Formula & Symmetry & System & Method & Remark & Result & measured \\
\hline
AgIn3 & I4/mmm & (001) in-plane biaxial strain of +2%, no out-of-plane cell relaxation & GGA-PBEsol & - & DOS within ~0.2 eV of EF 0.416 states/eV per atom; average vF 12.60 10⁵ m/s; strain energy per atom 5.695 meV/atom; avg. in-plane stress (+ = tension) 2.382 GPa & - \\
wurtzite InAs & P63mc & - & PET-OMAD-S (machine-learned potential) & - & lowest zone-centre optic mode frequency (negative when imaginary) 40.34 cm^-1 & - \\
platinum disulfide (PtS2) & - & 2D form, both in-plane lattice constants changed by +2% & r²SCAN & - & average electron effective mass 0.41 m_0 & - \\
W3MoO12 & P4 & +2% uniaxial strain along [001], other dimensions held & SevenNet-0 (machine-learned potential) & - & strain energy per atom 3.057 meV/atom; applied uniaxial stress (σ > 0 for tension) 3.206 GPa & - \\
tin monoxide (SnO) & Pmn2_1 & (010) in-plane biaxial strain of +1%, no out-of-plane cell relaxation & PBE+D3(BJ)+SOC & doubtful: it relaxed to a cell whose proportions differ from the given one's by over 8% & strain energy per atom 0.914 meV/atom; avg. in-plane stress (+ = tension) 0.809 GPa & - \\
Cu2Se & Pn-3m & - & GGA-PBEsol & - & volume 22.8 Å3/atom & Cu2Se (F-43m): volume 16.60 Å³/atom (diffraction) \\
ordered TaAs0.5P0.5 & Imm2 & (001) plane strained biaxially by -1% & GGA-PBEsol & - & theoretical bandgap 0.00 eV & - \\
SnSi4CGe4 & R3m & - & WC & doubtful: it includes the strain energy of another functional's geometry & formation energy per atom 0.29 eV per atom & - \\
ordered W0.25Mo0.75N & P6_3mc & - & r2SCAN+SOC & - & volume 10.1 Å3/atom & - \\
TmV2Fe10 & Immm & - & GGA-PBE & - & unit cell dimension a 4.672 angstrom; unit-cell edge length b 8.385 angstrom; lattice parameter c 8.465 angstrom & - \\
molybdenum disulfide (MoS2) & - & 2D form, both in-plane lattice constants changed by +2.4% & GGA-PBE & - & lowest zone-centre optic mode frequency (negative when imaginary) 268.3 cm^-1 & - \\
AlB2-type hafnium diboride & - & external pressure of 16 GPa & MS2 & - & volume 9.2 Å3/atom & HfB2 (P6/mmm) at ambient pressure: volume 9.90 Å³/atom (diffraction) \\